Calculated properties

Calculations on NbMo4 (I4/m) with DFT-r2SCAN yield an average volume per atom of 16.1 Å3/atom.

Calculations on Sc4BC (Imma) (1 + 1 superlattice) with DFT-r2SCAN yield an average volume per atom of 19.0 Å3/atom.

With PET-OMAD-S (machine-learned potential), we obtain for Ta2Mo3W3 (Pmmn) (superlattice with a 2 + 2 repeat) an average volume per atom of 16.0 Å3/atom.

Calculations on Ti6InSn (Pmm2) (1 + 1 superlattice) with DFT-r2SCAN yield an average volume per atom of 18.0 Å3/atom.

In experiments on YNbO4 (C2/c), the volume is 12.36 Å³/atom (diffraction). Calculations on tetragonal YNbO4 (I4_1/a) with DFT-r2SCAN yield an average volume per atom of 12.4 Å3/atom.

Calculations on Hf2Ru (P4/mmm) with DFT-PBEsol yield an average volume per atom of 18.0 Å3/atom.

Calculations on MgIr2CoC (P4/mmm) with BLYP (remark: doubtful) yield an average volume per atom of 13.4 Å3/atom.

With DFT-PBEsol, we obtain for Ba2MgCu3Sb2P2 (Pmm2) (superlattice with a 1 + 1 repeat) an average volume per atom of 21.3 Å3/atom.